When strontium calcium oxide (SrCa2O3) (space group P-3m1) is calculated with DFT-HSE06, the theoretical largest energy gap near the Fermi level is 4.993 eV and the theoretical gap between the highest occupied and lowest unoccupied levels is 4.993 eV.
When kesterite-type Ag2ZnGeSe4 is calculated with AM05 (remark: doubtful), the theoretical largest energy gap near the Fermi level is 0.499 eV.
When the neutral Ba vacancy (V_Ba) in Ba2PbB6O12 (space group R-3) (42-atom host supercell) is calculated with DFT-PBEsol (remark: doubtful), the theoretical largest energy gap near the Fermi level is 2.615 eV.
When Cu2ZnGeTe4 (space group I-42m) is calculated with DFT (LDA) (remark: doubtful: the result may have an error that comes from the set-up or the analysis), the theoretical largest energy gap near the Fermi level is 0.286 eV.
When Al3PAsSb (space group C222) is calculated with DFT-HSE06, the theoretical largest energy gap near the Fermi level is 1.562 eV and the theoretical gap between the highest occupied and lowest unoccupied levels is 1.562 eV.
We ran DFT-HSE06 on CrPO5 (space group Cc) and found that its theoretical largest energy gap near the Fermi level is 3.394 eV, its theoretical gap between the highest occupied and lowest unoccupied levels is 3.394 eV and its highest spin moment of any atom is 0.905 Bohr magnetons.
When an As-for-Ni substitution (As_Ni) in barium nickel oxide (BaNiO3) (space group P63mc) (sublattice concentration 1/6) is calculated with DD-r2SCANH, the theoretical largest energy gap near the Fermi level is 2.209 eV, the theoretical gap between the highest occupied and lowest unoccupied levels is 0.000 eV, the total magnetization of the cell is 1 Bohr magnetons and the highest spin moment of any atom is 0.891 Bohr magnetons.
We ran DFT-HSE06 on the neutral F vacancy (V_F) in yttrium gallium fluoride (YGaF6) (space group Fm-3m) (32-atom host supercell) and found that its theoretical largest energy gap near the Fermi level is 5.043 eV, its theoretical gap between the highest occupied and lowest unoccupied levels is 1.892 eV, its total magnetization of the cell is 1 Bohr magnetons and its highest spin moment of any atom is 0.159 Bohr magnetons.
We ran DFT-HSE06 on the neutral H vacancy (V_H) (6-fold site) in Rb5H3Cl2 (space group C2/m) (30-atom host supercell) and found that its theoretical largest energy gap near the Fermi level is 2.493 eV, its theoretical gap between the highest occupied and lowest unoccupied levels is 1.066 eV, its total magnetization of the cell is 1 Bohr magnetons and its highest spin moment of any atom is 0.018 Bohr magnetons.
When a neutral Ge vacancy (site 1 of 7) in Ge7S2Te5 (space group Cm) (56-atom cell) is calculated with DFT-r2SCAN, the theoretical largest energy gap near the Fermi level is 0.551 eV and the theoretical gap between the highest occupied and lowest unoccupied levels is 0.000 eV.
When Al7PSb6 (space group I-4m2) is calculated with DFT-HSE06, the theoretical largest energy gap near the Fermi level is 1.427 eV and the theoretical gap between the highest occupied and lowest unoccupied levels is 1.427 eV.
When a Sc-for-W substitution (Sc_W) in a sheet of tungsten selenide (WSe2) (doped with 25% scandium) is calculated with DFT-r2SCAN, the theoretical largest energy gap near the Fermi level is 0.674 eV and the theoretical gap between the highest occupied and lowest unoccupied levels is 0.000 eV.
When strontium vanadium oxide (SrV3O7) (space group Pmmn) is calculated with r2SCAN0, the theoretical largest energy gap near the Fermi level is 4.894 eV, the theoretical gap between the highest occupied and lowest unoccupied levels is 4.894 eV and the highest spin moment of any atom is 0.795 Bohr magnetons.
When a Cd-for-Zr substitution (Cd_Zr) in monoclinic ZrO2 (space group P21/c) (sublattice concentration 1/8) is calculated with DD-RSH-CAM, the theoretical largest energy gap near the Fermi level is 3.314 eV, the theoretical gap between the highest occupied and lowest unoccupied levels is 2.108 eV, the total magnetization of the cell is 2 Bohr magnetons and the highest spin moment of any atom is 0.770 Bohr magnetons. In experiments on undoped ZrO2 (P21/c), the band gap is 5.5 eV.
We ran DFT (LDA) on the neutral Se vacancy (V_Se) (site 2 of 6) in In2Ga2Se3Te (space group Pm) (32-atom host supercell) and found that its theoretical largest energy gap near the Fermi level is 0.269 eV and its theoretical gap between the highest occupied and lowest unoccupied levels is 0.269 eV.
When the neutral Ga vacancy (V_Ga) (next to 3 As and 1 P) in Ga3Al4P6As (space group R3m) (56-atom host supercell) is calculated with HSEsol (remark: doubtful: the moment doesn't fit the electron count, so bands are partly filled on this k-mesh), the theoretical largest energy gap near the Fermi level is 0.628 eV, the theoretical gap between the highest occupied and lowest unoccupied levels is 0.000 eV, the total magnetization of the cell is 1.5 Bohr magnetons and the highest spin moment of any atom is 0.401 Bohr magnetons.
When ordered ZnS0.75Te0.25 (space group Amm2) is calculated with DFT-HSE06, the theoretical largest energy gap near the Fermi level is 1.699 eV and the theoretical gap between the highest occupied and lowest unoccupied levels is 1.699 eV.
We ran DFT-HSE06 on a Sn-for-As substitution (Sn_As) in tilasite (CaMgAsO4F) (sublattice concentration 1/4) and found that its theoretical largest energy gap near the Fermi level is 3.067 eV, its theoretical gap between the highest occupied and lowest unoccupied levels is 2.542 eV, its total magnetization of the cell is 1 Bohr magnetons and its highest spin moment of any atom is 0.478 Bohr magnetons.
When an As-for-P substitution (As_P) (site 2 of 2) in B2PSb (space group R3m) (sublattice concentration 1/18) is calculated with vdW-DF-cx, the theoretical largest energy gap near the Fermi level is 0.295 eV and the theoretical gap between the highest occupied and lowest unoccupied levels is 0.295 eV.
When a Te-for-S substitution (Te_S) (site 2 of 3) in Pb6S5Se (space group P-3m1) (sublattice concentration 1/15) is calculated with DFT-HSE06, the theoretical largest energy gap near the Fermi level is 0.873 eV and the theoretical gap between the highest occupied and lowest unoccupied levels is 0.873 eV.
We ran DFT-r2SCAN on the neutral Cs vacancy (V_Cs) (site 1 of 2) in ordered Cs0.75K0.25Cl (space group Cmmm) (32-atom host supercell) and found that its theoretical largest energy gap near the Fermi level is 5.512 eV and its theoretical gap between the highest occupied and lowest unoccupied levels is 0.000 eV.
We ran DFT-PBEsol on a Zn-for-Ca substitution (Zn_Ca) in calcium fluoride (CaF2) (space group Pnma) (sublattice concentration 1/8) and found that its theoretical largest energy gap near the Fermi level is 6.187 eV and its theoretical gap between the highest occupied and lowest unoccupied levels is 6.187 eV. As measured, undoped CaF2 (Fm-3m) has a band gap of 12.0 eV (approximate value).
We ran DFT-PBEsol on Ga substituting for Al in ZnAl2Te4 (space group P-42m) (1 in 8) and found that its theoretical largest energy gap near the Fermi level is 1.218 eV and its theoretical gap between the highest occupied and lowest unoccupied levels is 1.218 eV.
When stannite Cu2HgSiTe4 (space group I-42m) is calculated with LAK, the theoretical largest energy gap near the Fermi level is 0.387 eV and the theoretical gap between the highest occupied and lowest unoccupied levels is 0.387 eV.
When a neutral native F interstitial (F_i) in francium lithium aluminum fluoride (Fr2LiAlF6) (space group P-3m1) (30-atom host supercell) is calculated with DFT-HSE06, the theoretical largest energy gap near the Fermi level is 6.291 eV, the theoretical gap between the highest occupied and lowest unoccupied levels is 2.013 eV, the total magnetization of the cell is 1 Bohr magnetons and the highest spin moment of any atom is 0.718 Bohr magnetons.
When a Ti-for-Ba substitution (Ti_Ba) in barium zirconium oxide (BaZrO3) (space group I4/mcm) (sublattice concentration 1/6) is calculated with DFT-HSE06, the theoretical largest energy gap near the Fermi level is 2.727 eV, the theoretical gap between the highest occupied and lowest unoccupied levels is 1.720 eV, the total magnetization of the cell is 2 Bohr magnetons and the highest spin moment of any atom is 1.395 Bohr magnetons. Measurements on undoped BaZrO3 (cubic perovskite, Pm-3m) find a band gap of 5.3 eV.
When Be substituting for Ga in hexagonal YGaO3 (space group P63cm) (1 in 6) is calculated with DFT-HSE06, the theoretical largest energy gap near the Fermi level is 2.907 eV, the theoretical gap between the highest occupied and lowest unoccupied levels is 1.941 eV, the total magnetization of the cell is 1 Bohr magnetons and the highest spin moment of any atom is 0.613 Bohr magnetons.
When a Ca-for-Te substitution (Ca_Te) (3-fold site) in gallium telluride (Ga2Te5) (space group I4/m) (sublattice concentration 1/20) is calculated with DFT-HSE06, the theoretical largest energy gap near the Fermi level is 1.488 eV and the theoretical gap between the highest occupied and lowest unoccupied levels is 1.488 eV. When Ga2Te5 (I4/m) is measured, the smallest direct gap is 1.36 eV (film, optical absorption corrected for scattering).
When the neutral Ge vacancy (V_Ge) in AgGeAsO5 (space group C2/c) (32-atom host supercell) is calculated with DFT (LDA), the theoretical largest energy gap near the Fermi level is 1.050 eV and the theoretical gap between the highest occupied and lowest unoccupied levels is 0.000 eV.
We ran DFT-HSE06 on As substituting for Se (3-fold site) in ScCuSe2 (space group P3m1) (1 in 18) and found that its theoretical largest energy gap near the Fermi level is 1.315 eV and its theoretical gap between the highest occupied and lowest unoccupied levels is 0.000 eV.
We ran HSEsol on the neutral S vacancy (V_S) (site 1 of 4) in WSSe (space group Pm) (24-atom host supercell) and found that its theoretical largest energy gap near the Fermi level is 0.783 eV and its theoretical gap between the highest occupied and lowest unoccupied levels is 0.783 eV. Measurements on WSSe (P3m1) find an optical gap of 1.84 eV (film, 1 layer, photoluminescence band centre).
When a Ga-for-Pb substitution (Ga_Pb) in PbB4O7 (space group Pmn21) (sublattice concentration 1/4) is calculated with DFT-HSE06, the theoretical largest energy gap near the Fermi level is 2.033 eV, the theoretical gap between the highest occupied and lowest unoccupied levels is 2.033 eV, the total magnetization of the cell is 1 Bohr magnetons and the highest spin moment of any atom is 0.271 Bohr magnetons.